Calculated properties

DFT-PBEsol run on CsB2TaO6 [Pmn21], P_O defect (site 1 of 4), 1-in-24 replacement finished: ΔE_sub = 6.74 eV
DFT-HSE06 run on Cs2K2HgAs2 [R-3m], V_Hg^{0} defect, supercell of 28 atoms finished: calculated largest spacing between adjacent energy levels near the Fermi level = 0.598 eV, calculated HOMO-LUMO energy gap ΔE_HL = 0.591 eV
DFT-PBEsol run on wolframite-type magnesium molybdate, Si_Mg defect, 1-in-4 replacement (remark: doubtful: two programs disagree under PBEsol) finished: calculated largest spacing between adjacent energy levels near the Fermi level = 2.328 eV; vs observed: undoped MgMoO4 (C2/m): band gap 4.97 eV (single crystal, optical absorption edge)
r²SCAN+D3(BJ) run on (100)-oriented BeCd2SeTe2 surface [I-4m2], slab thickness = 10.6 Å finished: calculated minimum direct energy gap = 1.704 eV